Calculated properties

Q: What does HSEsol give for hexagonal Ba$_4$Ge$_3$S$_9$Cl$_2$ [P6$_3$]?
A: The cell parameter a is 9.761 Å and the lattice parameter c is 12.012 Å.
In the lab, it shows a = 9.82, c = 12.054 Å (hexagonal).

Task: estimate the vdW-DF2 result for MnP-type CrAs (remark: in its own antiferromagnetic order).
Answer: magnetization M 0.00 μB/atom
When CrAs (zincblende, F-43m) is measured, the saturation moment per atom is 1.5 μB (film, 300 K, epitaxial on GaAs(001), field in plane, SQUID magnetometry).

Q: What does MS2 give for NiNb2O6 [Pbcn]?
A: The spin magnetic moment of Ni is 1.62 μ_B.

Q: What does revPBE+D3 give for BaMgF4 [Cmc21]?
A: The ε$_s$ is 12.2.
Experiment gives BaMgF4 (Cmc21) a static permittivity of 10 (film).

Task: estimate the BLYP result for rock-salt EuSe [Fm-3m].
Answer: shear modulus (isotropic average) 28.7 GPa, isotropic Young's modulus 68.9 GPa, polycrystalline Poisson's ratio ν 0.200, elastic constant C$_{11}$ 92.6 GPa, elastic constant C$_{12}$ 11.0 GPa and elastic constant C$_{13}$ 11.0 GPa
In the lab, it shows a C11 of 116 GPa (cubic, 77 K) and a C12 of 12 GPa (cubic, 77 K).

Q: What does MS2 give for CrB-type ZrNi?
A: The longitudinal acoustic velocity (v$_L$) is 5.25 km/s, the speed of sound (shear) is 2.43 km/s and the Debye temperature θ$_D$ is 315 K.
Experimentally, ZrNi (Cmcm) has a Debye temperature of 270 K (CrB type).

Task: estimate the QSGW with the vertex result for orthorhombic GeSe (on the r2SCAN+rVV10 structure).
Answer: calculated bandgap energy 1.64 eV
When it is measured, the band gap is 1.08 eV (powder, optical reflectance).

Q: What does r²SCAN+D4 give for Zr5Pb3 [P63/mcm]?
A: The cell parameter a is 8.611 Å and the lattice parameter c is 5.850 Å.
Experimentally, it has a = 8.53 Å (Mn5Si3 type).

Task: estimate the r²SCAN+rVV10, corrected for spin-orbit coupling result for HgCl [I4/mmm].
Answer: calculated smallest valence-to-conduction band separation at the same k-point 3.40 eV

Task: estimate the DFT (r2SCAN) result for ceria (CeO2) [Fm-3m] (on the r2SCAN+D4 structure) (remark: of the electrons alone, at long wavelengths).
Answer: n 2.63 and birefringence δ 0.000
When it is measured, the refractive index is 2.2 (fluorite, infrared).

Q: What does MS2 give for orthorhombic TlHgCl$_3$ [Pnma]?
A: The calculated smallest valence-to-conduction band separation at the same k-point is 3.02 eV.
As measured, it has a band gap of 2.74 eV (single crystal, 292 K, optical absorption edge).

Q: What does revPBE give for CsCl-type LaAg?
A: The volume is 28.9 A^3/atom.
Measurements on it find a volume of 26.58 Å³/atom (diffraction).